When ordered Ba$_{1.5}$Sr$_{2.5}$CaZn (space group Imm2) is calculated with MS-B86bl, the electronic density of states near the Fermi level (within about 0.4 eV) is 1.130 states/eV per atom.
We ran rev-vdW-DF2 on HfSnPtS$_6$ (space group Cm) and found that its harmonic average of the effective mass of holes over crystal directions is 0.741 m_e and its mixing enthalpy with respect to C2/m Sn$_2$PtS$_6$ and C2/m Hf$_2$PtS$_6$ is 14.16 meV per atom.
When a neutral Si-on-Ni antisite (next to 1 Si and 7 V) in V3CoNi2Si3 (space group P3m1) (36-atom cell) is calculated with mBEEF, the electronic density of states near the Fermi level (within about 0.4 eV) is 0.684 states/eV per atom.
We ran HSE12s on the (001) face of beryllium diphosphide (BeP$_2$) (space group P2$_1$/c) (film 10.3 angstroms in thickness) and found that its electron affinity χ is 4.83 eV.
We ran PBEsol on the (11-20) surface of Sc4Ag2CuAl (space group R-3m) (7.1 Å film) and found that its surface formation energy is 1.36 J/m2.
When a neutral native Ta interstitial in Ba$_2$ScTaO$_6$ (space group P4/mmm) (30 atoms per supercell) is calculated with r2SCAN, the displacement d$_{max}$ of the most displaced host atom is 2.885 Å.
When Ti$_2$PdSi$_2$ (space group P4/mbm) is calculated with MACE-MPA-0 (machine-learned potential), the elastic stiffness constant C$_{44}$ is 104.0 GPa, the VRH Poisson's ratio is 0.292, the isotropic aggregate V$_P$ is 6.454 km s⁻¹, the polycrystalline shear wave velocity is 3.496 km s⁻¹ and the Debye temperature derived from elastic moduli is 472.5 K.
We ran HSE06 on Na replacing Hg in CuHg$_2$GaSe$_4$ (space group I$\bar{4}$2m) (site fraction 1/8) and found that its calculated max. energy gap near E$_F$ is 0.634 eV and its calculated energy gap between occupied and unoccupied states is 0.000 eV.
When Sc$_6$Zn$_5$Si (space group Cmmm) is calculated with PET-OMAD-S (machine-learned potential), the atomic volume is 17.7 Å^3/atom.
When a neutral As vacancy (site 3 of 3) in ordered In$_{0.75}$Ga$_{0.25}$P$_{0.5}$As$_{0.5}$ (space group P$\bar{4}$m2) (vs. pure elements, 32 atoms/cell) is calculated with MACE-MPA-0 (machine-learned potential), the defect formation energy is 1.93 eV.
We ran HISS on ordered Sn$_{0.125}$Ge$_{0.875}$ (space group Pm) and found that its electronic density of states near the Fermi level (within about 0.4 eV) is 0.019 states/eV per atom.
When the (001) surface of PdTeI (space group P42/mmc) (5.6 Å film) is calculated with r2SCAN+SOC (remark: doubtful: it includes the strain energy of another functional's geometry), the surface formation energy is 0.22 J/m2.
We ran HSE06 on a neutral Al antisite on the Ni site in TiRuNiAl (space group F$\bar{4}$3m) (vs. pure elements, 32 atoms/cell) (remark: doubtful: it includes the strain energy of another functional's geometry) and found that its defect formation energy is 0.62 eV.
We ran PBEsol on Y$_8$CoAu$_2$ (space group C2/m) and found that its atomic volume is 25.2 Å^3/atom.
When W replacing Zr (15-fold site) in Zr$_3$Pd$_2$Zn$_7$ (space group C2/m) (site fraction 1/9) is calculated with r2SCAN+SOC (remark: doubtful: it includes the strain energy of another functional's geometry), the substitutional energy is 1.25 eV.
We ran HISS on Li$_5$Cu (space group Amm2) (remark: doubtful: it relaxed to a cell whose proportions differ from the given one's by over 8%) and found that its atomic volume is 17.7 Å^3/atom.
When Cs$_2$SnBr$_2$Cl$_2$I$_2$ (space group Fmmm) is calculated with PBEsol (remark: doubtful), the harmonic average of the effective mass of holes over crystal directions is 0.855 m_e.
When Sb replacing S in potassium bisulfide (KHS) (space group Cmcm) (site fraction 1/8) is calculated with PBEsol+D3(BJ) (remark: doubtful: it includes the strain energy of another functional's geometry), the substitutional energy is 3.55 eV.
When a neutral Br vacancy (site 1 of 2) in FrNbOBr4 (space group C2) (35-atom cell, from the pure elements) is calculated with PBEsol, the defect formation energy is 2.10 eV.
We ran HSE06 on a neutral Al antisite on the Y site in Mg$_3$Y$_3$PdCuAl (space group P3) (vs. pure elements, 27 atoms/cell) (remark: doubtful: it includes the strain energy of another functional's geometry) and found that its defect formation energy is 1.00 eV.
When a neutral native Sb interstitial in Ge$_2$BiSb$_3$Te$_8$ (space group Cm) (42 atoms per supercell) is calculated with r2SCAN-L, the calculated energy gap between occupied and unoccupied states is 0.000 eV.
When a neutral In vacancy in Zr$_2$InC (space group R$\bar{3}$m) (vs. pure elements, 52 atoms/cell) is calculated with r2SCAN, the defect formation energy is 2.36 eV.
We ran LDA+U on SrCuNiF$_6$ (space group C2) and found that its largest atomic spin magnetic moment is 1.761 μB.
We ran r2SCAN on Sb replacing Ni in L12 Ni$_3$Ge (Sb doping level: 16.7%) and found that its electronic density of states near the Fermi level (within about 0.4 eV) is 0.584 states/eV per atom.
We ran r2SCAN+D3(BJ) on HfZrVTe$_4$Se$_2$ (space group P1) and found that its net spin moment is 0.16 μ_B/atom.
When In replacing Sb in HfTiSb (space group P4/nmm) (site fraction 1/8) is calculated with r2SCAN, the cell parameter a is 3.920 Å, the cell parameter along the c axis is 7.857 Å, the average bond length at the dopant site (9 nearest neighbors) is 2.868 Å and the relative variation of the volume per atom is 0.284 %.
When Al replacing In in Zr$_2$InN MAX phase (site fraction 1/8) is calculated with r2SCAN+SOC, the substitutional energy is 0.17 eV.
We ran PBEsol on the (110) face of BaPdZnSb$_2$ (space group P4/nmm) (film 7.1 angstroms in thickness) and found that its electronic density of states near the Fermi level (within about 0.2 eV) is 0.496 states/eV per atom.
We ran r2SCAN on Zr replacing Hf in HfTiNiSi$_2$ (space group I$\bar{4}$m2) (site fraction 1/5) and found that its cell parameter a is 3.807 Å, its cell parameter along the c axis is 10.54 Å, its average bond length at the dopant site (16 nearest neighbors) is 3.098 Å and its relative variation of the volume per atom is 0.327 %.
We ran PBEsol on the (11-20) surface of RbBrF2 (space group R-3m) (9.1 Å film) and found that its calculated lowest direct band-gap energy E$_{dir}$ is 2.945 eV.
When Ti replacing Si in Cr3Si-type trimolybdenum silicide (site fraction 1/8) is calculated with TM, the electronic density of states near the Fermi level (within about 0.4 eV) is 0.525 states/eV per atom.
When Hg replacing Ag (3-fold site) in Ag$_2$BiO$_3$ (space group Pnn2) (site fraction 1/8) is calculated with HSE06 (remark: doubtful: a missing or small moment may come from starting with too little spin, or none), the calculated max. energy gap near E$_F$ is 0.834 eV and the calculated energy gap between occupied and unoccupied states is 0.000 eV. In experiments on Ag2BiO3 (Pnn2), the optical gap is 1.25 eV (roughly, at an unstated temperature, by spectroscopic ellipsometry, on a polycrystal).